First-principles data

[vdW-DF-cx] tetragonal LuHO (space group P4/nmm): heat of formation = -2.36 eV atom⁻¹
[GGA-PBE] elpasolite Cs2LiGdBr6: heat of formation = -1.84 eV atom⁻¹
[GGA-PBE] orthorhombic Cs2MnSnTe4 (space group Fddd): heat of formation = -0.61 eV atom⁻¹
[r2SCAN meta-GGA] orthorhombic Co2C (space group Pnnm): heat of formation = 0.25 eV atom⁻¹ [expt.: formation enthalpy 4 kcal/mol (orthorhombic, 298 K)]
[r2SCANh] wurtzite GaN (space group P6_3mc): heat of formation = -0.68 eV atom⁻¹ [expt.: formation enthalpy -100 kJ/mol]
[r2SCAN meta-GGA] TcMn6Ir6 (space group I4/mmm): heat of formation = -0.41 eV atom⁻¹
[r2SCAN meta-GGA] trigonal LiAl(CO3)2 (space group P-31c): heat of formation = -2.08 eV atom⁻¹
[r2SCAN meta-GGA] orthorhombic Na3TlO2 (space group Pnma): heat of formation = -1.25 eV atom⁻¹
[r2SCAN+rVV10] NaYCr2N4 (space group I-4): heat of formation = -0.86 eV atom⁻¹
[r2SCAN meta-GGA] orthorhombic ZrFe2Si2 (space group Pbcm): heat of formation = -0.55 eV atom⁻¹
[GGA-PBE] tetragonal Hf4NiPd (space group P4/nbm): heat of formation = -0.39 eV atom⁻¹
[GGA-PBE] rhombohedral Y3Mn3Te8 (space group R-3m): heat of formation = -0.77 eV atom⁻¹
[r2SCAN+U] orthorhombic Gd2CrO4 (space group Cmce): heat of formation = -3.24 eV atom⁻¹
[r2SCAN meta-GGA] rhombohedral ScZr7Co16In8 (space group R3m): heat of formation = -0.20 eV atom⁻¹
[r2SCAN+U] BeMnSiO4 (space group I-4): heat of formation = -2.79 eV atom⁻¹
[r2SCAN meta-GGA] rhombohedral Ca2ReTcO6 (space group R-3): heat of formation = -2.36 eV atom⁻¹
[r2SCAN meta-GGA] LiScTiO4 (space group P4322): heat of formation = -3.29 eV atom⁻¹
[r2SCAN+rVV10] beta-NaFeO2: heat of formation = -1.81 eV atom⁻¹ [expt.: formation enthalpy -698.3 kJ/mol, or -1.809 eV/atom (orthorhombic, 298 K)]
[r2SCAN+rVV10] hexagonal GdPt2Sn (space group P6_3/mmc): heat of formation = -1.04 eV atom⁻¹
[r2SCAN meta-GGA] monoclinic MnP2O7 (space group P2_1): heat of formation = -2.21 eV atom⁻¹
[GGA-PBE] cubic CsKPb2F6 (space group Fm-3m): heat of formation = -2.47 eV atom⁻¹
[r2SCAN meta-GGA] tetragonal RuRhPt (space group I4mm): heat of formation = -0.03 eV atom⁻¹
[r2SCAN+U] tetragonal Mn2FeO6 (space group P4_2/mnm): heat of formation = -1.61 eV atom⁻¹
[r2SCAN meta-GGA] monoclinic LuPa2Sc2Pt5 (space group P2_1/m): heat of formation = -1.23 eV atom⁻¹